Calculated properties

rock-salt KCl (space group Fm-3m) | r2SCAN+D3(BJ) | mean electron mass 0.45 m_e; vs observed: electron mass 0.922 m_e (polaron mass, low temperature, cyclotron resonance)
CaCP2 (space group R-3m) | DFT-PBEsol | volume 26.3 Å³/atom
PbSn3Te4 (space group Pm-3m) | DFT-PBEsol | transverse speed of sound in a polycrystal 2.063 km/s | elastic Debye temperature 215.4 K
L12 Pt3Sc, +1.5% uniaxial strain along [001] | PET-MAD-S 1.6 (machine-learned potential) | lowest optical phonon at the zone centre (negative if imaginary) 112.3 cm⁻¹
fluorite-type PtGa2 (space group Fm-3m) | DFT-r2SCAN | volume 17.4 Å³/atom; vs observed: volume 17.21 Å³/atom (diffraction)
PtRuHfSi2 (space group I-4m2) | DFT-r2SCAN | lowest optical phonon at the zone centre (negative if imaginary) 80.24 cm⁻¹
hcp magnesium metal | DFT-PBEsol | phonon-limited resistivity at 300 K 3.8 μΩ cm; vs observed: resistivity 4.5 μΩ cm (298 K, 99.8% Mg)
zinc-blende cadmium telluride (space group F-43m), +1% biaxial strain in the (001) plane | Stillinger-Weber (force field) | energy relative to the unstrained cell 0.984 meV/atom | mean in-plane stress, positive in tension 0.454 GPa
Pt (space group Fm-3m) | PET-MAD-S 1.6 (machine-learned potential) | longitudinal speed of sound in a polycrystal 3.473 km/s | transverse speed of sound in a polycrystal 1.175 km/s | elastic Debye temperature 159.8 K; vs observed: longitudinal speed of sound 4080 m/s (fcc, 293 K), transverse speed of sound 1.7 km/s, Debye temperature 220 K (298 K, calorimetric, from heat capacity)
AgTi (space group P4/nmm) | DFT-PBEsol | resistivity times mean free path, ρλ (in the basal plane) 11.16 10⁻¹⁶ Ω m² | resistivity times mean free path, ρλ (along c) 19.33 10⁻¹⁶ Ω m²
zinc(II) oxide (ZnO) (space group Cmc21) | rigid-ion Morse (force field) | volume 11.6 Å³/atom; vs observed: ZnO (P63mc): volume 11.80 Å³/atom (diffraction)
Al2InAs2Sb (space group I-4m2) | DFT-PBEsol | energy of formation -0.23 eV/atom
zinc-blende gallium(III) phosphide, -1% biaxial strain in the (001) plane | DFT (LDA) | volume 19.6 Å³/atom; vs observed: unstrained GaP (F-43m): volume 20.24 Å³/atom (diffraction)
Al2GaP2Sb (space group P3m1) | MS2 | theoretical band gap 0.41 eV
rock-salt titanium mononitride, -1.2% uniaxial strain along [110] | DFT-PBEsol | density of states within about 0.2 eV of the Fermi level 0.400 states/eV per atom | mean Fermi velocity 7.316 10⁵ m/s | Drude plasma energy (mean over directions) 7.962 eV | resistivity times mean free path, ρλ (mean over directions) 5.907 10⁻¹⁶ Ω m² | energy relative to the unstrained cell 1.909 meV/atom | uniaxial stress, positive in tension -5.707 GPa; vs observed: unstrained TiN (Fm-3m): plasma energy 7 eV
tetragonal PdO (space group P42/mmc), at 15 GPa | DFT-r2SCAN | lowest optical phonon at the zone centre (negative if imaginary) 161.4 cm⁻¹